Relaxed structures from a DFT study of Ir on Hf's site in HfO2 (P42/nmc)

They can include metastable forms and reference structures, such as a clean host or a free molecule. Learned potentials proposed many of the starting structures, and made any amorphous part.

A periodic cell (Hf47IrO96, atomic moments summing to 1 μB), relaxed in r2SCAN:
144
Lattice="0 -7.1528 10.4038 7.1528 -10.7293 0 7.1528 10.7293 0" pbc="T T T"
O 4.474 -6.272 0.298
O 8.046 -6.254 0.269
O 4.479 -2.686 0.272
O 8.036 -2.683 0.299
O 11.668 -2.679 0.303
O 0.927 0.9 0.304
O 4.462 0.898 0.303
O 8.061 0.883 0.29
O 11.636 0.89 0.288
O 4.501 4.472 0.269
O 8.064 4.459 0.299
O 8.05 8.044 0.271
Hf 8.088 -8.038 1.291
Hf 4.482 -4.46 1.291
Hf 8.033 -4.485 1.294
Hf 11.642 -4.487 1.292
Hf 0.939 -0.897 1.288
Hf 4.426 -0.899 1.288
Hf 8.023 -0.896 1.314
Hf 11.653 -0.893 1.311
Hf 4.421 2.691 1.29
Hf 8.015 2.666 1.308
Hf 11.643 2.667 1.314
Hf 8.028 6.27 1.294
O 9.832 -7.731 2.221
O 2.684 -1.214 2.215
O 6.312 -8.118 2.312
O 2.681 -4.524 2.298
O 6.262 -4.471 2.301
O 9.838 -4.415 2.297
O 9.838 -0.862 2.297
O 6.206 -0.824 2.311
O 13.469 -0.808 2.308
O 6.199 2.596 2.306
O 9.83 2.651 2.297
O 6.257 6.258 2.303
O 8.236 -9.829 2.938
O 4.488 -6.321 2.892
O 8.012 -6.17 2.897
O 0.86 -2.768 2.887
O 4.508 -2.775 2.893
O 8.03 -2.616 2.893
O 11.652 -2.605 2.897
O 4.276 0.885 2.938
O 8.019 0.89 2.9
O 11.646 0.905 2.898
O 8.016 4.402 2.893
O 4.502 4.555 2.891
Hf 6.34 -9.828 3.846
Hf 9.832 -6.201 3.835
Hf 2.684 -2.74 3.83
Hf 6.168 0.891 3.843
Hf 2.671 -6.291 3.864
Hf 6.259 -6.255 3.925
Hf 6.254 -2.679 3.924
Hf 13.43 -2.676 3.932
Hf 9.844 -2.646 3.868
Hf 9.83 0.897 3.874
Hf 6.243 4.468 3.933
Ir 2.679 0.895 4.229
O 6.359 -11.59 4.908
O 6.349 -8.066 4.917
O 9.851 -7.953 4.89
O 2.663 -4.533 4.895
O 6.26 -4.467 4.914
O 13.411 -4.47 4.913
O 9.855 -4.406 4.9
O 2.658 -0.983 4.881
O 6.172 -0.868 4.916
O 9.835 -0.885 4.91
O 6.158 2.649 4.907
O 9.847 2.677 4.905
O 4.495 -9.837 5.478
O 8.188 -9.823 5.515
O 4.528 -6.283 5.491
O 8.059 -6.214 5.5
O 11.638 -6.219 5.497
O 0.882 -2.721 5.492
O 4.46 -2.719 5.493
O 8.004 -2.65 5.491
O 11.677 -2.643 5.491
O 4.327 0.886 5.516
O 8.041 0.899 5.481
O 7.995 4.431 5.49
Hf 8.039 -11.672 6.504
Hf 4.477 -8.071 6.495
Hf 8.047 -7.986 6.51
Hf 11.633 -7.995 6.508
Hf 0.893 -4.506 6.49
Hf 4.484 -4.502 6.501
Hf 8.059 -4.428 6.504
Hf 11.625 -4.431 6.495
Hf 4.486 -0.95 6.513
Hf 8.058 -0.866 6.503
Hf 11.621 -0.865 6.509
Hf 8.055 2.655 6.511
O 9.837 -11.659 7.495
O 6.251 -11.617 7.51
O 2.692 -8.036 7.496
O 6.261 -8.045 7.513
O 9.84 -8.038 7.504
O 2.683 -4.458 7.489
O 6.272 -4.459 7.513
O 9.845 -4.49 7.509
O 13.409 -4.465 7.514
O 6.274 -0.897 7.513
O 9.839 -0.861 7.509
O 6.267 2.673 7.51
O 8.039 -13.394 8.081
O 4.478 -9.825 8.081
O 8.049 -9.844 8.096
O 8.05 -6.278 8.097
O 11.633 -6.287 8.09
O 0.893 -6.248 8.095
O 4.48 -6.235 8.095
O 4.486 -2.669 8.086
O 8.072 -2.687 8.096
O 11.615 -2.683 8.094
O 4.478 0.879 8.099
O 8.052 0.904 8.082
Hf 6.254 -13.422 9.102
Hf 2.689 -9.847 9.097
Hf 6.271 -9.836 9.106
Hf 9.838 -9.834 9.094
Hf 2.686 -6.252 9.088
Hf 6.268 -6.265 9.111
Hf 9.841 -6.275 9.11
Hf 13.409 -6.255 9.108
Hf 2.683 -2.666 9.079
Hf 6.275 -2.69 9.104
Hf 9.842 -2.701 9.132
Hf 6.257 0.899 9.11
O 6.26 -15.201 10.116
O 6.254 -11.631 10.109
O 9.852 -11.62 10.1
O 9.851 -8.06 10.111
O 2.695 -8.038 10.083
O 6.266 -8.048 10.115
O 13.425 -8.038 10.112
O 2.694 -4.467 10.082
O 6.294 -4.477 10.114
O 9.848 -4.488 10.115
O 6.285 -0.9 10.112
O 9.848 -0.897 10.106

A periodic cell (Hf47IrO96, charge +4, atomic moments summing to 2.8 μB), relaxed in r2SCAN:
144
Lattice="0 -7.1528 10.4038 7.1528 -10.7293 0 7.1528 10.7293 0" pbc="T T T"
O 8.049 -6.248 0.207
O 4.496 4.48 0.215
O 4.477 -6.304 0.294
O 4.466 -2.748 0.263
O 8.033 -2.678 0.293
O 11.668 -2.691 0.308
O 0.895 0.867 0.317
O 4.503 0.863 0.327
O 8.009 0.871 0.287
O 11.683 0.887 0.294
O 8.047 4.419 0.299
O 8.053 7.991 0.267
O 2.685 2.693 1.112
Hf 7.797 -8.014 1.237
Hf 8.054 -4.469 1.232
Hf 11.614 -4.481 1.242
Hf 4.723 2.711 1.24
Hf 4.522 -4.518 1.343
Hf 0.944 -0.971 1.258
Hf 4.421 -0.973 1.25
Hf 7.97 -0.901 1.331
Hf 11.673 -0.898 1.325
Hf 8.099 2.65 1.289
Hf 11.56 2.662 1.299
Hf 8 6.21 1.34
O 2.687 -1.297 2.209
O 6.354 -4.751 2.289
O 2.683 -4.528 2.342
O 9.821 -0.982 2.272
O 6.161 6.033 2.317
O 6.172 -8.209 2.381
O 9.832 -4.469 2.357
O 6.138 -0.763 2.368
O 13.524 -0.747 2.354
O 6.345 2.537 2.389
O 9.825 2.612 2.367
O 8.163 -6.551 2.861
O 4.477 -6.339 2.914
O 0.804 -2.869 2.873
O 4.57 -2.891 2.879
O 7.96 -2.635 2.894
O 11.689 -2.611 2.908
O 8.068 0.775 2.906
O 11.576 0.774 2.904
O 4.363 4.206 2.854
O 8.034 4.419 2.91
O 8.364 -9.721 3.03
O 4.175 1.016 3.023
Hf 2.683 -2.815 3.802
Hf 9.823 -2.551 3.808
Hf 6.213 -9.831 3.869
Hf 2.678 -6.299 3.895
Hf 6.308 -6.264 3.911
Hf 9.832 -6.021 3.948
Hf 6.281 0.905 3.879
Hf 9.823 0.911 3.915
Hf 6.214 4.48 3.909
Hf 6.23 -2.629 4.019
Hf 13.433 -2.637 4
Ir 2.692 0.931 4.281
O 9.874 -7.956 4.675
O 2.719 -0.934 4.733
O 6.504 -11.541 4.947
O 6.507 -8.092 4.935
O 6.319 -4.473 4.906
O 13.402 -4.463 4.924
O 6.038 2.657 4.947
O 2.691 -4.583 4.967
O 9.833 -4.247 4.96
O 9.836 -0.855 4.965
O 6.033 -0.809 4.97
O 9.845 2.661 4.971
O 4.589 -9.814 5.455
O 4.607 -6.31 5.499
O 8.167 -6.171 5.489
O 11.52 -6.144 5.474
O 0.962 -2.718 5.476
O 4.428 -2.733 5.483
O 7.906 -2.566 5.518
O 11.771 -2.569 5.524
O 7.928 0.919 5.454
O 7.926 4.421 5.491
O 8.416 -9.813 5.647
O 4.141 0.921 5.64
Hf 7.979 -11.683 6.549
Hf 4.433 -8.051 6.542
Hf 7.975 -7.94 6.548
Hf 11.642 -7.915 6.521
Hf 0.866 -4.505 6.505
Hf 4.433 -4.515 6.524
Hf 8.014 -4.364 6.516
Hf 11.605 -4.355 6.53
Hf 4.492 -0.959 6.55
Hf 8.004 2.681 6.544
Hf 8.038 -0.826 6.555
Hf 11.572 -0.828 6.555
O 9.812 -11.702 7.48
O 2.647 -7.981 7.527
O 9.823 -8.025 7.464
O 6.233 -4.464 7.535
O 9.812 -4.501 7.547
O 13.393 -4.439 7.542
O 6.201 -11.623 7.551
O 6.216 -8.048 7.557
O 2.648 -4.462 7.586
O 6.27 -0.923 7.564
O 9.806 -0.866 7.566
O 6.229 2.676 7.56
O 7.996 -13.359 8.047
O 8.011 -9.858 8.103
O 4.42 -9.82 8.072
O 0.851 -6.271 8.094
O 4.443 -6.267 8.105
O 8.004 -6.314 8.093
O 11.622 -6.288 8.084
O 4.466 -2.652 8.053
O 8.052 -2.708 8.1
O 11.569 -2.688 8.101
O 4.461 0.828 8.118
O 8.035 0.906 8.075
Hf 2.649 -2.551 9.005
Hf 6.22 -13.4 9.094
Hf 2.648 -9.937 9.149
Hf 6.227 -9.853 9.108
Hf 9.813 -9.778 9.071
Hf 2.638 -6.38 9.058
Hf 6.225 -6.304 9.137
Hf 9.809 -6.281 9.067
Hf 13.379 -6.299 9.143
Hf 6.243 -2.671 9.091
Hf 6.23 0.874 9.126
Hf 9.804 -2.731 9.154
O 2.696 -4.471 10.037
O 6.25 -11.629 10.136
O 9.837 -11.58 10.11
O 2.685 -8.092 10.102
O 9.868 -8.039 10.095
O 6.282 -0.909 10.145
O 6.284 -15.196 10.154
O 6.243 -8.088 10.154
O 13.421 -8.079 10.152
O 6.241 -4.476 10.155
O 9.833 -4.521 10.172
O 9.817 -0.955 10.164

A periodic cell (Hf47IrO96, charge +7, atomic moments summing to 1.8 μB), relaxed in r2SCAN with forces of up to 0.11 eV/Å left:
144
Lattice="0 -7.1528 10.4038 7.1528 -10.7293 0 7.1528 10.7293 0" pbc="T T T"
O 8.059 -6.226 0.247
O 4.508 -2.76 0.24
O 7.994 -2.686 0.203
O 11.591 -2.655 0.249
O 4.454 4.544 0.232
O 8.041 8.007 0.205
O 4.449 -6.325 0.286
O 4.482 0.903 0.334
O 7.928 0.876 0.289
O 11.662 0.894 0.272
O 8.023 4.44 0.279
O 0.904 0.893 0.396
O 2.678 -0.959 1.144
Hf 4.723 -0.965 1.238
Hf 8.076 -0.919 1.243
Hf 4.479 2.78 1.206
Hf 8.047 6.219 1.247
Hf 8.063 -7.966 1.288
Hf 4.461 -4.561 1.292
Hf 7.996 -4.455 1.282
Hf 11.654 -4.428 1.334
Hf 0.621 -0.968 1.269
Hf 11.549 -0.877 1.296
Hf 7.994 2.643 1.329
Hf 11.646 2.641 1.357
O 9.805 -4.505 2.331
O 9.816 2.746 2.326
O 6.331 6.444 2.331
O 6.327 -8.26 2.355
O 2.657 -4.492 2.406
O 6.207 -4.409 2.352
O 9.796 -0.882 2.354
O 6.358 -0.793 2.4
O 13.287 -0.796 2.424
O 6.113 2.484 2.401
O 2.799 2.515 2.451
O 8.043 -6.312 2.835
O 8.018 -2.68 2.833
O 4.5 4.545 2.82
O 4.521 -6.342 2.913
O 11.605 -2.676 2.879
O 4.377 -2.465 2.86
O 1 -2.421 2.858
O 11.529 0.946 2.882
O 8.081 0.997 2.905
O 7.945 4.388 2.874
O 4.255 0.449 3.008
O 8.275 -10.073 3.084
Hf 2.632 -6.394 3.836
Hf 9.796 -2.588 3.844
Hf 6.128 -9.842 3.904
Hf 9.838 -6.058 3.866
Hf 6.228 -2.653 3.884
Hf 13.428 -2.696 3.911
Hf 6.341 0.898 3.939
Hf 9.805 0.896 3.939
Hf 6.28 -6.264 3.987
Hf 2.69 -2.937 3.958
Ir 2.753 0.964 3.952
Hf 6.215 4.405 3.954
O 9.378 -8.242 4.828
O 2.512 -0.714 4.794
O 6.618 -11.554 4.948
O 6.64 -8.139 4.933
O 13.297 -4.548 4.922
O 6.177 -4.411 4.938
O 9.947 -4.306 4.919
O 2.837 -4.698 4.964
O 6.065 -0.871 4.963
O 9.881 -0.874 4.985
O 9.869 2.648 5.018
O 6.162 2.659 5.025
O 11.375 -6.342 5.449
O 8.149 -6.086 5.431
O 0.999 -2.901 5.404
O 7.979 -2.612 5.425
O 7.964 0.874 5.45
O 4.21 1.019 5.432
O 4.631 -9.832 5.464
O 4.239 -2.675 5.484
O 11.87 -2.583 5.5
O 8.007 4.402 5.493
O 4.753 -6.392 5.562
Hf 7.988 -11.938 6.546
Hf 4.482 -4.536 6.501
Hf 11.626 -4.426 6.456
Hf 8.032 -4.335 6.536
Hf 4.488 -0.919 6.51
Hf 8.045 -0.891 6.543
Hf 4.437 -8.085 6.626
Hf 11.699 -7.99 6.632
Hf 7.972 -7.757 6.603
Hf 0.887 -4.615 6.591
Hf 11.622 -0.878 6.561
Hf 8.066 2.647 6.562
O 8.03 -9.846 6.688
O 9.818 -11.67 7.481
O 9.826 -8.005 7.518
O 9.83 -4.496 7.531
O 13.393 -4.511 7.546
O 6.255 -0.891 7.546
O 6.245 -11.657 7.604
O 2.664 -8.062 7.641
O 6.222 -8.023 7.624
O 2.684 -4.489 7.586
O 6.27 -4.454 7.559
O 9.834 -0.866 7.567
O 6.316 2.694 7.623
O 8.024 -13.445 8.043
O 8.045 0.848 8.038
O 4.511 0.909 8.029
O 4.439 -9.862 8.066
O 11.653 -6.294 8.082
O 0.906 -6.223 8.145
O 4.442 -6.217 8.119
O 8.016 -6.247 8.088
O 4.484 -2.653 8.051
O 8.062 -2.668 8.058
O 11.588 -2.722 8.075
O 8.052 -9.835 8.163
Hf 6.225 -13.443 9.106
Hf 2.644 -9.994 9.082
Hf 9.961 -9.812 9.13
Hf 9.852 -6.254 9.06
Hf 2.689 -6.112 9.139
Hf 9.829 -2.784 9.143
Hf 6.25 -2.671 9.094
Hf 2.708 -2.603 9.08
Hf 6.294 0.862 9.109
Hf 6.15 -9.908 9.165
Hf 6.225 -6.237 9.158
Hf 13.409 -6.235 9.167
O 9.827 -11.575 10.11
O 2.704 -8.066 10.07
O 6.319 -15.185 10.178
O 6.221 -11.687 10.174
O 6.209 -8.082 10.171
O 13.419 -8.076 10.198
O 9.822 -8.024 10.152
O 9.776 -4.536 10.16
O 2.689 -4.394 10.211
O 6.202 -4.429 10.171
O 9.834 -0.968 10.177
O 6.253 -0.896 10.15

A periodic cell (Hf19IrO40, charge +7, atomic moments summing to 1.8 μB), relaxed in r2SCAN with forces of up to 0.34 eV/Å left:
60
Lattice="3.5764 7.1528 -5.2019 3.5764 7.1528 5.2019 7.1528 -3.5764 -5.2019" pbc="T T T"
O 9.872 2.794 -8.04
O 9.905 6.022 -7.949
O 7.919 4.369 -7.644
Hf 6.127 4.422 -6.549
Hf 9.628 4.391 -6.534
Hf 10.017 7.851 -6.392
O 6.187 6.202 -5.478
O 5.987 2.627 -5.433
O 10.034 2.725 -5.378
O 13.367 9.935 -5.443
O 9.914 6.077 -5.308
O 8.046 0.998 -5.072
O 7.979 4.36 -5.092
O 11.81 7.884 -5.04
O 8.039 7.979 -4.926
Hf 8.017 -0.769 -3.972
Hf 8.065 6.152 -4.002
Hf 4.448 6.305 -4.008
Hf 8.094 9.842 -4.015
Hf 8.05 2.687 -3.863
Hf 11.635 9.746 -3.947
Hf 4.546 2.931 -3.844
Hf 11.606 6.26 -3.726
O 4.648 0.874 -3.636
O 6.28 6.521 -2.928
O 6.217 9.535 -2.908
O 9.812 9.668 -2.864
O 9.795 2.627 -2.778
O 2.755 2.667 -2.837
O 6.324 2.751 -2.772
O 9.793 6.454 -2.775
O 4.569 4.571 -2.475
O 8.078 4.565 -2.468
O 7.966 11.535 -2.498
O 8.059 0.794 -2.443
O 11.771 8.062 -2.437
O 4.549 0.795 -2.18
O 4.538 7.929 -2.198
O 7.976 8.086 -2.081
Ir 6.244 8.001 -1.494
Hf 2.82 4.528 -1.351
Hf 6.344 4.286 -1.313
Hf 9.763 4.601 -1.27
Hf 10.033 8.098 -1.345
Hf 6.253 11.778 -1.324
Hf 2.578 0.924 -1.229
O 6.637 6.549 -0.383
O 6.592 9.442 -0.329
O 6.352 2.512 -0.229
O 2.764 2.793 -0.239
O 9.703 6.373 -0.153
O 7.947 4.413 0.144
O 4.754 4.519 0.15
O 7.873 11.684 0.113
O 0.917 0.991 0.242
O 4.823 8.045 0.238
Hf 8.07 5.993 1.393
Hf 4.418 6.172 1.381
O 6.22 6.237 2.319
O 4.384 8.114 2.838

A periodic cell (Hf19IrO40, charge +3, atomic moments summing to 1.9 μB), relaxed in r2SCAN with forces of up to 0.33 eV/Å left:
60
Lattice="3.5764 7.1528 -5.2019 3.5764 7.1528 5.2019 7.1528 -3.5764 -5.2019" pbc="T T T"
O 9.965 2.749 -7.976
O 8.042 4.457 -7.49
Hf 6.257 4.457 -6.459
Hf 9.907 4.537 -6.49
O 6.235 6.296 -5.501
O 6.195 2.725 -5.365
O 9.919 2.766 -5.391
O 13.415 9.972 -5.392
O 9.98 6.227 -5.347
O 8.052 0.969 -4.949
O 4.385 4.526 -4.899
O 8.069 4.497 -4.936
O 8.232 8.025 -4.867
O 11.774 8.073 -4.87
Hf 7.834 -0.795 -3.889
Hf 8.069 2.75 -3.877
Hf 8.025 6.26 -3.875
Hf 4.56 6.353 -3.945
Hf 8.372 9.852 -3.935
Hf 11.756 9.891 -3.865
Hf 4.541 2.758 -3.809
Hf 11.546 6.327 -3.788
O 2.679 2.504 -2.968
O 6.26 5.948 -2.971
O 9.834 2.526 -2.834
O 6.332 2.604 -2.781
O 6.203 -0.999 -2.738
O 9.759 6.414 -2.726
O 9.979 9.741 -2.747
O 8.118 0.649 -2.295
O 4.511 0.818 -2.267
O 4.45 4.287 -2.285
O 8.136 4.396 -2.317
O 11.708 7.992 -2.286
O 4.713 8.16 -2.258
O 8.045 11.451 -2.343
O 7.875 8.194 -2.228
Hf 2.61 0.835 -1.45
Hf 6.286 4.445 -1.35
Hf 2.727 4.647 -1.286
Hf 9.842 8.129 -1.275
Hf 6.282 11.826 -1.253
Hf 6.286 0.858 -1.216
Hf 9.802 4.614 -1.182
Ir 6.298 8.097 -0.963
O 6.312 9.899 -0.638
O 2.787 2.702 -0.397
O 6.358 6.261 -0.39
O 6.363 2.671 -0.185
O 9.798 6.377 -0.109
O 4.607 4.511 0.249
O 0.897 0.997 0.255
O 8.05 4.521 0.319
O 4.662 8.065 0.315
O 7.914 8.094 0.338
O 2.742 2.709 1.089
Hf 4.409 6.242 1.308
Hf 8.011 6.275 1.383
O 6.192 6.285 2.326
O 4.336 8.063 2.858

A periodic cell (Hf19IrO40, charge -3), relaxed in r2SCAN with forces of up to 0.42 eV/Å left:
60
Lattice="3.5764 7.1528 -5.2019 3.5764 7.1528 5.2019 7.1528 -3.5764 -5.2019" pbc="T T T"
O 9.792 2.575 -8.101
O 8.134 4.68 -7.437
Hf 6.301 4.495 -6.471
Hf 9.864 4.478 -6.417
O 6.408 2.69 -5.564
O 9.755 6.32 -5.559
O 9.612 2.696 -5.542
O 13.47 9.725 -5.466
O 6.332 6.315 -5.417
O 8.147 8.18 -5.113
O 8.039 0.87 -4.85
O 4.651 4.437 -4.86
O 11.47 8.04 -4.886
O 8.029 4.532 -4.81
Hf 8.025 -1.03 -4.039
Hf 4.375 2.592 -3.953
Hf 8.095 6.426 -4.033
Hf 4.501 6.234 -3.877
Hf 11.646 6.211 -3.91
Hf 11.635 9.819 -3.942
Hf 8.059 9.884 -3.911
Hf 8.05 2.705 -3.837
O 6.335 -0.621 -2.959
O 9.921 2.841 -2.959
O 9.896 10.186 -2.969
O 6.155 2.622 -2.949
O 9.785 6.069 -2.937
O 6.187 10.118 -2.851
O 2.678 2.767 -2.796
O 6.391 6.04 -2.813
Ir 6.303 8.082 -2.573
O 8.325 8.176 -2.553
O 4.285 8.031 -2.53
O 4.389 0.91 -2.399
O 11.533 8.043 -2.319
O 8.102 1.225 -2.189
O 4.447 4.579 -2.237
O 8.047 11.693 -2.232
O 8.004 4.181 -2.143
Hf 6.253 0.992 -1.402
Hf 9.854 4.366 -1.357
Hf 2.68 0.9 -1.28
Hf 2.62 4.493 -1.286
Hf 6.232 4.563 -1.256
Hf 9.848 8.005 -1.183
Hf 6.258 11.529 -1.23
O 10.021 6.195 -0.371
O 2.612 2.666 -0.254
O 6.248 2.792 -0.278
O 6.235 9.925 -0.071
O 6.321 6.086 0.001
O 0.834 0.776 0.117
O 4.272 4.524 0.316
O 4.261 8.028 0.291
O 8.277 8.005 0.281
O 8.341 4.476 0.389
Hf 4.577 6.3 1.32
Hf 8.018 6.262 1.351
O 6.263 6.277 2.459
O 4.558 8.108 2.816

A periodic cell (Hf47IrO96, charge -3), relaxed in r2SCAN with forces of up to 0.11 eV/Å left:
144
Lattice="0 -7.1528 10.4038 7.1528 -10.7293 0 7.1528 10.7293 0" pbc="T T T"
O 0.756 0.826 0.088
O 4.579 0.949 0.072
O 8.041 -6.269 0.3
O 4.462 -6.241 0.259
O 4.456 -2.657 0.289
O 8.059 -2.668 0.293
O 11.524 -2.694 0.304
O 8.006 0.903 0.289
O 11.618 0.923 0.291
O 4.423 4.468 0.278
O 8.052 4.517 0.258
O 8.068 8.083 0.262
Hf 8.017 -8.156 1.164
Hf 4.496 -0.782 1.174
Hf 4.459 2.645 1.236
Hf 8.08 -4.491 1.33
Hf 11.587 -4.483 1.324
Hf 4.456 -4.434 1.311
Hf 0.918 -0.852 1.27
Hf 8.052 -0.894 1.319
Hf 11.618 -0.893 1.289
Hf 8.03 2.722 1.266
Hf 11.627 2.724 1.3
Hf 8.047 6.288 1.294
O 6.282 -7.818 2.213
O 13.42 -0.982 2.249
O 6.236 2.915 2.203
O 9.79 -7.787 2.327
O 2.662 -4.513 2.263
O 6.265 -4.444 2.272
O 9.845 -4.325 2.318
O 2.739 -1.139 2.338
O 6.231 -1.031 2.254
O 9.835 -0.762 2.3
O 9.824 2.715 2.279
O 6.245 6.314 2.272
Ir 2.689 0.905 2.579
O 7.839 -9.791 2.67
O 4.696 0.93 2.654
O 4.448 -6.209 2.86
O 0.904 -2.723 2.909
O 8.079 -2.653 2.899
O 11.597 -2.633 2.902
O 7.999 0.939 2.867
O 11.658 0.962 2.875
O 8.05 4.538 2.863
O 4.429 4.593 2.924
O 8.086 -6.039 2.966
O 4.455 -2.865 2.956
Hf 6.27 -6.258 3.838
Hf 6.243 4.458 3.848
Hf 6.242 -9.873 3.947
Hf 2.671 -6.209 3.878
Hf 6.255 -2.728 3.859
Hf 13.407 -2.712 3.861
Hf 2.684 -2.601 3.942
Hf 9.829 0.875 3.88
Hf 9.829 -6.403 3.988
Hf 9.837 -2.785 3.95
Hf 6.275 0.837 3.961
O 6.037 -11.666 4.843
O 6.102 -8.044 4.822
O 6.49 -0.955 4.843
O 6.435 2.676 4.81
O 9.853 -4.589 4.95
O 6.284 -4.495 4.898
O 13.371 -4.485 4.88
O 2.68 -4.402 4.918
O 9.827 -0.922 4.872
O 9.812 2.706 4.853
O 9.844 -8.031 5.14
O 2.687 -1.036 5.181
O 4.417 -6.222 5.439
O 8.086 4.518 5.444
O 7.883 -13.389 5.497
O 7.758 -9.888 5.532
O 4.387 -9.839 5.495
O 7.955 -6.341 5.503
O 11.737 -6.343 5.493
O 8.158 -2.766 5.51
O 4.643 -2.655 5.508
O 11.529 -2.749 5.511
O 4.769 0.846 5.54
O 8.122 0.879 5.489
Hf 4.498 -8.021 6.433
Hf 8.062 -0.947 6.447
Hf 8.048 2.702 6.422
Hf 8.122 -11.622 6.521
Hf 8.124 -8.143 6.486
Hf 11.542 -8.132 6.495
Hf 8.065 -4.553 6.491
Hf 0.886 -4.457 6.473
Hf 4.488 -4.46 6.459
Hf 11.618 -4.545 6.477
Hf 4.391 -0.891 6.523
Hf 11.631 -0.933 6.459
O 6.257 -11.648 7.48
O 2.693 -8.009 7.467
O 6.275 -8.004 7.455
O 2.69 -4.459 7.486
O 6.268 -4.471 7.484
O 13.405 -4.49 7.478
O 9.845 -4.448 7.514
O 6.274 -0.91 7.476
O 9.844 -0.88 7.495
O 6.26 2.722 7.451
O 9.829 -8.13 7.631
O 9.831 -11.577 7.661
O 0.898 -6.239 7.993
O 4.481 -6.24 7.983
O 8.063 -13.417 8.094
O 4.482 -9.809 8.083
O 8.041 -9.841 8.103
O 11.575 -6.255 8.078
O 8.095 -6.223 8.086
O 4.453 -2.671 8.095
O 8.053 -2.663 8.079
O 11.633 -2.672 8.085
O 4.468 0.888 8.104
O 8.058 0.936 8.074
Hf 2.693 -6.265 8.982
Hf 13.414 -6.286 9.026
Hf 6.264 -6.237 9.037
Hf 6.28 0.891 9.048
Hf 6.255 -13.386 9.088
Hf 2.695 -9.826 9.075
Hf 6.253 -9.84 9.085
Hf 9.839 -6.242 9.144
Hf 2.678 -2.678 9.14
Hf 9.846 -2.663 9.076
Hf 6.275 -2.642 9.063
Hf 9.832 -9.83 9.174
O 6.264 -15.203 10.047
O 6.302 -4.432 10.047
O 6.255 -11.61 10.085
O 13.302 -8.079 10.051
O 2.722 -8.004 10.078
O 6.237 -8.042 10.058
O 2.63 -4.517 10.09
O 9.806 -4.446 10.104
O 6.24 -0.868 10.085
O 9.842 -0.868 10.076
O 9.794 -11.648 10.174
O 9.82 -8.019 10.157

A periodic cell (Hf19IrO40, charge -2, atomic moments summing to 0.9 μB), relaxed in r2SCAN with forces of up to 0.20 eV/Å left:
60
Lattice="3.5764 7.1528 -5.2019 3.5764 7.1528 5.2019 7.1528 -3.5764 -5.2019" pbc="T T T"
O 9.746 2.707 -8.042
O 8.117 4.831 -7.327
Hf 6.269 4.499 -6.483
Hf 9.855 4.47 -6.356
O 9.779 2.648 -5.477
O 6.293 2.706 -5.526
O 9.799 6.383 -5.484
O 6.383 6.266 -5.39
O 13.471 9.747 -5.445
O 8.056 8.204 -5.083
O 7.998 0.932 -4.864
O 4.558 4.469 -4.882
O 11.814 7.918 -4.906
O 8.134 4.502 -4.763
Hf 4.387 2.526 -4.125
Hf 8.004 -1.011 -4.035
Hf 8.08 6.426 -4.017
Hf 11.673 9.732 -4.023
Hf 8.013 2.699 -3.778
Hf 4.399 6.183 -3.832
Hf 11.532 6.188 -3.842
Hf 8.163 9.899 -3.82
O 2.69 2.868 -3.053
O 6.293 -0.592 -2.977
O 6.197 10.225 -3.043
O 9.995 10.223 -2.966
O 6.092 2.672 -2.929
O 9.898 2.753 -2.877
O 9.742 6.09 -2.882
O 6.343 6.257 -2.81
O 8.374 8.182 -2.51
O 4.313 0.916 -2.43
O 4.312 8.14 -2.422
O 11.521 8.068 -2.36
Ir 6.34 8.223 -2.266
O 8.069 11.623 -2.296
O 8.021 1.206 -2.191
O 4.441 4.703 -2.24
O 7.973 4.247 -2.138
Hf 6.14 0.96 -1.481
Hf 2.624 0.836 -1.261
Hf 9.826 4.371 -1.312
Hf 2.613 4.47 -1.335
Hf 6.234 11.548 -1.295
Hf 6.188 4.514 -1.241
Hf 9.887 7.974 -1.13
O 6.541 9.716 -0.525
O 2.452 2.67 -0.423
O 10.144 6.153 -0.382
O 6.358 2.699 -0.261
O 6.289 6.042 0.012
O 0.921 0.729 0.227
O 4.349 4.407 0.247
O 8.331 7.871 0.272
O 4.274 8.04 0.331
O 8.366 4.472 0.43
Hf 4.49 6.232 1.246
Hf 7.935 6.213 1.406
O 6.151 6.282 2.471
O 4.505 8.157 2.87
